{"compound": "orthorhombic antimony selenide", "space_group": "Pnma", "observed": "band gap = 1.2 eV (300 K)", "method": "DFT-LDA", "calculated electronic band gap [eV]": 0.8}
{"compound": "NbSe2 (niobium diselenide)", "space_group": "P42/mnm", "observed": "NbSe2 (P63/mmc): band gap = 0 eV (a metal, no gap)", "method": "HISS", "calculated electronic band gap [eV]": 0.0}
{"compound": "SrHgGeSe4", "space_group": "Ama2", "system": "at 1 GPa", "observed": "SrHgGeSe4 (Ama2) at ambient pressure: band gap = 2.42 eV (powder)", "method": "HSE06 hybrid DFT", "calculated electronic band gap [eV]": 2.0}
{"compound": "B5PAs3Sb", "space_group": "R3m", "system": "+3% biaxial strain in the (10-10) plane", "method": "vdW-DF3-opt1", "remark": "doubtful: the gap is so narrow that the bands may be crossed or inverted", "calculated electronic band gap [eV]": 0.1}
{"compound": "Sc2In2SbTe3", "space_group": "Imm2", "method": "HSE06 hybrid DFT", "calculated electronic band gap [eV]": 0.0}
{"compound": "tetragonal diplatinum silicide", "system": "+3.6% biaxial strain in the (100) plane, other dimensions held", "method": "r2SCAN+D3(BJ)-ATM+SOC", "calculated electronic band gap [eV]": 0.0}
{"compound": "Cd7ZnSeTe7", "space_group": "R3m", "method": "r2SCAN meta-GGA", "calculated electronic band gap [eV]": 0.9}
{"compound": "Heusler Co2MnGa", "observed": "band gap = 0 eV (a metal, no gap)", "method": "PBEsol+DMFT", "calculated electronic band gap [eV]": 0.0}